Calculated properties

| Crystal | Space group | Theory | Remark | Formation energy [eV/atom] | measured |
|---|---|---|---|---|---|
| Bi3Ni | Pnma, #62 | MACE-MPA-0 (machine-learned potential) | - | -0.05 | formation enthalpy -8.001 kJ/mol (298.15 K, solution calorimetry in liquid Bi) |
| MoZrN | P4/nmm, #129 | HSE06 hybrid DFT | doubtful: it includes the strain energy of another functional's geometry | -1.22 | - |
| Cs2CaSe2 | Ibam | HSE06 hybrid DFT | - | -1.56 | - |
| Ba2PtGa | R3m | HSE06 hybrid DFT | doubtful: it includes the strain energy of another functional's geometry | -0.70 | - |
| Ni4Ru2WVSi10 | C2, #5 | r2SCAN meta-GGA | - | -0.32 | - |
| Ni2CoV3 | P4/mmm, #123 | r2SCAN meta-GGA | - | -0.14 | - |
| VHfO4 | I4_1md, #109 | DFT (PBEsol) | - | -2.87 | - |
| ScLaP | I4/mmm, #139 | r2SCAN meta-GGA | - | -1.18 | - |